Calculated properties

| Formula | Space group | System | Method | Remark | Result | experiment |
|---|---|---|---|---|---|---|
| W2PtNi | #47 | +1.5% biaxial strain in the (001) plane | PET-OMat-S (machine-learned potential) | - | wavenumber of the lowest-lying optical phonon at the Brillouin zone centre (negative if imaginary) 63.69 1/cm | - |
| TiMoCN | #160 | - | SevenNet-l3i5 (machine-learned potential) | - | c11 482.5 GPa; c12 379.6 GPa; c13 293.6 GPa; c33 545.0 GPa; c44 -58.07 GPa | - |
| barium disilicate (BaSi2O5) | #12 | - | DFT-PBE | - | hole effective mass mh* harmonically averaged over directions 2.347 mₑ | - |
| YCd3 | Fm-3m | at 2 GPa | PET-OMat-S (machine-learned potential) | - | average volume per atom 22 Å³/atom | YCd3 (Fm-3m) at ambient pressure: volume 25.45 Å³/atom (diffraction) |
| NbTaC2 | #123 | - | PET-OMAD-S (machine-learned potential) | - | modulus of rigidity (Hill average) 142.4 GPa; E_Hill 367.1 GPa; c11 471.3 GPa; c12 264.6 GPa; c13 132.9 GPa; c33 602.9 GPa | - |
| Ga3AlN4 | #215 | +1% biaxial strain in the (001) plane | GFN1-xTB (tight binding) | - | strain-induced change in total energy 1.170 meV atom⁻¹; half-trace of the in-plane stress tensor (compression negative) 1.451 GPa | - |
| HfZrS4 | #10 | - | PBE+D3(BJ) | without LO-TO splitting | highest optical phonon frequency at Γ 329 1/cm | - |
| lithium oxide (Li2O) | #224 | - | PBE+D3 | - | wavenumber of the lowest-lying optical phonon at the Brillouin zone centre (negative if imaginary) -132.9 1/cm | - |
| indium antimonide-I | - | -1% uniaxial strain along [001] | DFT-PBE | - | average volume per atom 36 Å³/atom | unstrained InSb (F-43m): volume 34.12 Å³/atom (diffraction) |
| 1T-titanium diselenide | - | -1.5% biaxial strain in the (0001) plane | PBE+D3(BJ) | - | electronic density of states near the Fermi level (within about 0.2 eV) 0.326 states/eV per atom; Fermi velocity averaged over the Fermi surface 4.494 10⁵ m/s; strain-induced change in total energy 4.266 meV atom⁻¹; half-trace of the in-plane stress tensor (compression negative) -2.075 GPa | - |
| In2PAs | #31 | - | PET-OMAD-S (machine-learned potential) | - | average volume per atom 27 Å³/atom | - |
| Nb2S3Se | #156 | - | MS2 | doubtful: it includes the strain energy of another functional's geometry | formation enthalpy -1.1 eV per atom | - |
| L10 MnGa | #123 | spins ferromagnetic | DFT-PBEsol | - | lattice parameter along the a axis 2.672 Å; c 3.575 Å; ρ 8.110 g/cm3; average nearest-neighbor distance 2.601 Å | - |
| CaSrTi2O6 | #38 | - | DFT-PBEsol | - | formation enthalpy -3.3 eV per atom | - |
| RbKZn2F6 | #123 | - | DFT-PBEsol | - | average volume per atom 14 Å³/atom | - |
| BaAl2SnO6 | #121 | - | MACE-MPA-0 (machine-learned potential) | - | average volume per atom 12 Å³/atom | - |
| CuZn5O6 | #8 | - | DFT-HSE06 | - | magnetization M 0.1 μB per atom | - |
| Be3GaPBi2 | P-6m2 | - | PET-MAD-S 1.6 (machine-learned potential) | without LO-TO splitting | highest optical phonon frequency at Γ 592 1/cm | - |
| ScTiTaO6 | #102 | - | DFT (LDA) | - | theoretical band-gap energy 2.2 eV | - |
| Nd2CuO4 | I4/mmm | -1.5% uniaxial strain along [001] | DFT (LDA) | - | average volume per atom 12 Å³/atom | unstrained Nd2CuO4 (I4/mmm): volume 13.57 Å³/atom (293 K, diffraction) |
| Au3In2 | P-3m1 | -2.4% biaxial strain in the (0001) plane | DFT-PBE | - | lattice parameter along the a axis 4.583 Å; c 5.935 Å; ρ 12.62 g/cm3; average nearest-neighbor distance 2.787 Å; d_min(In–first shell) 2.763 Å; maximum first-shell In–neighbour separation r_max 3.350 Å | unstrained Au3In2 (P-3m1): a = 4.537, c = 5.659 Å (X-ray diffraction) |
| hafnium digermanide (HfGe2) | #63 | -0.5% biaxial strain in the (001) plane | DFT-r2SCAN | - | electronic density of states near the Fermi level (within about 0.2 eV) 0.259 states/eV per atom; strain-induced change in total energy 0.644 meV atom⁻¹; half-trace of the in-plane stress tensor (compression negative) -1.117 GPa | - |
| KLiTe | P4/nmm | +1.5% biaxial strain in the (001) plane | PET-OMAD-S (machine-learned potential) | - | average volume per atom 30 Å³/atom | unstrained KLiTe (P4/nmm): volume 30.12 Å³/atom (diffraction) |
| AlCu | #221 | - | MACE-MPA-0 (machine-learned potential) | - | average volume per atom 13 Å³/atom | AlCu (C2/m): volume 14.03 Å³/atom (diffraction) |
| ZrSnSe4 | #10 | - | DFT (LDA) | without LO-TO splitting | highest optical phonon frequency at Γ 247 1/cm | - |
| Na2TaNbO6 | #148 | - | mBJ | - | theoretical Eg^dir 3.225 eV | - |
| ZrWO5 | Pmm2 | at 10 GPa | DFT-PBE | - | maximum first-shell Zr–neighbour separation r_max 2.182 Å; volume change -10.31 % | - |
| HfWO4 | Cmmm | -1.5% biaxial strain in the (001) plane | DFT-PBE | - | theoretical band-gap energy 0.0 eV | - |
| AgPO2 | #99 | at 1.5 GPa | DFT-PBEsol | - | electronic density of states near the Fermi level (within about 0.2 eV) 0.107 states/eV per atom | - |
| TiNbSi4 | #22 | -1.6% uniaxial strain along [100] | SevenNet-l3i5 (machine-learned potential) | - | average volume per atom 14 Å³/atom | - |
| Ge3Br2I4 | P-3m1 | +2% biaxial strain in the (0001) plane, other dimensions held | DFT (LDA) | - | strain-induced change in total energy 4.261 meV atom⁻¹; half-trace of the in-plane stress tensor (compression negative) 1.105 GPa | - |
| TaNb3O8 | #10 | - | DFT-r2SCAN | - | theoretical band-gap energy 0.0 eV | - |